Computed values

Experiment gives unstrained YTeH (P-6m2) a = 4.01 Å. With DFT (r2SCAN), we obtain for YTeH in No. 187 (-2.4% axial strain in the [0001] direction) a cell length a of 4.029 Å, a cell parameter along the c axis of 4.129 Å, a density ρ of 6.223 g/cc, an average distance from each atom to its closest neighbor of 2.587 Å, a shortest bond length from Y to its first coordination sphere of 2.326 Å and a longest Y–X distance (X = first-shell neighbor) of 2.326 Å. Calculations on TiCoSi in No. 189 with DFT (LDA) yield a density of states within about 0.2 eV of the Fermi energy of 0.727 states/eV per atom. With DFT-PBEsol, we obtain for Y2SbO2 in No. 139 a cell volume per atom of 19.1 Å³ per atom. With HSEsol, we obtain for YScCd in No. 107 (remark: without LO-TO splitting) an ω_max(Γ) of 170 1/cm. Calculations on Sb2Sc2SeS3Te2 in No. 8 with r²SCAN+D3(BJ) yield an average distance from Se to its 3 nearest neighbors of 2.693 Å and an average distance from S to its 3 nearest neighbors of 2.611 Å. Calculations on FeGaSi in F-43m with PET-OMat-S (machine-learned potential) yield a bulk modulus of 128 GPa. Measurements on Bi2O2Se (I4/mmm) find a volume of 18.49 Å³/atom (diffraction). With N12, we obtain for bismuth oxyselenide in No. 139 a cell volume per atom of 18.3 Å³ per atom. Calculations on In3Ga2P2As3 in No. 5 with PET-MAD-S 1.6 (machine-learned potential) yield a bulk modulus of 62 GPa. Calculations on ordered Sn0.25Si0.75 in No. 59 (in the GeSi3 lattice) with GFN1-xTB (tight binding) (remark: without LO-TO splitting) yield an ω_max(Γ) of 548 1/cm. Calculations on HfRu2Si in No. 225 with MS-B86bl yield a cell volume per atom of 14.5 Å³ per atom. With r²SCAN+rVV10, we obtain for PdGe2 in No. 58 a density of states within about 0.2 eV of the Fermi energy of 0.328 states/eV per atom. With EAM (force field), we obtain for ZrTi2Mo in No. 123 (remark: doubtful: it relaxed to a cell whose proportions differ from the given one's by over 8%) a VRH shear modulus G of 52.45 GPa, an E_Hill of 140.5 GPa, a C11 of 173.0 GPa, a C12 of 133.6 GPa, a C13 of 128.0 GPa and a C33 of 190.4 GPa. Calculations on InAlPAs in No. 25 with DFT-PBEsol yield a cell volume per atom of 24.0 Å³ per atom. With rVV10, we obtain for PtSnSeS2 in No. 12 a bulk modulus of 31 GPa. Calculations on CuC2N2Se2 in P-1 with DFT-PBEsol yield a maximum atom-resolved spin moment of 0.399 μB. Calculations on InGa3P2Sb2 in No. 5 with DFT-PBEsol yield a lowest zone-centre optic mode frequency (negative when imaginary) of 58.42 1/cm. Calculations on delta-Al3Ni2 with MEAM (force field) (remark: without LO-TO splitting) yield an ω_max(Γ) of 419 1/cm. Calculations on ordered Ge0.25Si0.75 in No. 59 with hybrid DFT (HSE06) yield a cell volume per atom of 20.7 Å³ per atom. Calculations on L12 niobium trialuminide with HISS+SOC yield a cell volume per atom of 15.5 Å³ per atom. With DFT-PBEsol, we obtain for HfSiC2 in No. 26 (-2.4% (001) biaxial strain) (remark: without LO-TO splitting) an ω_max(Γ) of 862 1/cm. With BEEF-vdW, we obtain for MoVSe4 in No. 187 an enthalpy of formation of -0.65 eV/atom. Calculations on CaEuSn4 in No. 10 with PET-OMat-S (machine-learned potential) yield a cell volume per atom of 30.9 Å³ per atom. Calculations on Al4C2SSe in No. 82 with DFT-PBEsol yield a cell volume per atom of 15.8 Å³ per atom. Calculations on K4Na4SOSe2 in I4mm with TM (remark: doubtful: the cell isn't fully relaxed) yield an electron effective mass m* of 0.29 m₀. Calculations on vanadium(II) sulfide in No. 8 with hybrid DFT (HSE06) (remark: doubtful: a missing or small moment may come from starting with too little spin, or none) yield a density of states within about 0.2 eV of the Fermi energy of 0.184 states/eV per atom and a ⟨vF⟩ of 2.172 10⁵ m/s. Calculations on BaPdTe in No. 216 with hybrid DFT (HSE06) (remark: doubtful: it includes the strain energy of another functional's geometry) yield an enthalpy of formation of -1.27 eV/atom. With DFT (LDA), we obtain for ZnSnSe3 in R-3 a calculated bandgap energy of 0.22 eV. Calculations on Na2HgSe2 in No. 139 (-1.6% (001) biaxial strain) with GW (G0W0@r²SCAN) yield a calculated bandgap energy of 2.71 eV. With DFT-PBEsol, we obtain for BaAl2SiSe6 in P1 a total (electronic + ionic) dielectric constant of 13.6. Calculations on Ti3Ta3C2N4 in No. 156 with optPBE-vdW yield an enthalpy of formation of -1.26 eV/atom. With DFT (r2SCAN), we obtain for CdZn2O3 in No. 44 a cell volume per atom of 13.1 Å³ per atom. Experiment gives Ca4LaB3O10 (Cm) at ambient pressure a volume of 13.01 Å³/atom (diffraction). Calculations on Ca4LaB3O10 in No. 8 (at p = 2.5 GPa) with MACE-MPA-0 (machine-learned potential) yield a cell volume per atom of 12.9 Å³ per atom.